In the lab, Ba2CuSi2O7 (P-421m) at ambient pressure shows a volume of 15.19 Å³/atom (diffraction).
Q: What does r2SCAN meta-GGA give for Ba₂CuSi₂O₇ (P4̄2₁m, tetragonal) (under an applied pressure of 6 GPa)?
A: The volume per atom is 14.4 A^3/atom.

Task: estimate the HSE06 hybrid DFT result for In₄Al₂P₃Sb₂As (R3, rhombohedral).
Answer: a-axis lattice constant 7.306 angstrom, lattice constant c 21.01 angstrom, mass per unit volume 4.744 g/cm^3, average nearest-neighbour interatomic distance 2.553 angstrom, shortest Sb nearest-neighbour distance 2.650 angstrom and distance from Sb to its farthest first-shell neighbor 2.761 angstrom

Q: What does TM give for In₃B₂SbAs₄ (Imm2, orthorhombic)?
A: The density of states within about 0.2 eV of the Fermi energy is 0.129 states/eV per atom.

Q: What does GGA-PBEsol give for Li₂CoCrO₄ (C2/m, monoclinic)?
A: The hole effective mass (harmonic mean over directions) is 2.690 m_e and the maximum local spin moment is 2.586 μ_B.

Q: What does r2SCAN meta-GGA give for MgZn₂HgTe₄ (I4̄, tetragonal)?
A: The theoretical band-gap energy is 1.31 eV.

Q: What does GGA-PBEsol give for Ba₄AsBr₅ (Immm, orthorhombic)?
A: The G_VRH is 11.27 GPa, the VRH Young's modulus is 29.00 GPa, the Poisson's ratio (Voigt–Reuss–Hill average) is 0.287, the polycrystalline P-wave velocity is 2.935 km/s and the polycrystalline transverse sound velocity is 1.604 km/s.

Task: estimate the PET-OMAD-S+D3(BJ) (machine-learned potential) result for Mg₄La₄N₄SO₃ (Cm, monoclinic) (+1.5% isotropic strain within the (001) plane).
Answer: volume per atom 17.2 A^3/atom

Task: estimate the r2SCAN meta-GGA result for Cs₂Mg₂KTlTe₄ (Cm, monoclinic) (+3% shear, axes [100] and [010]) (remark: doubtful).
Answer: hole effective mass (harmonic mean over directions) 0.751 m_e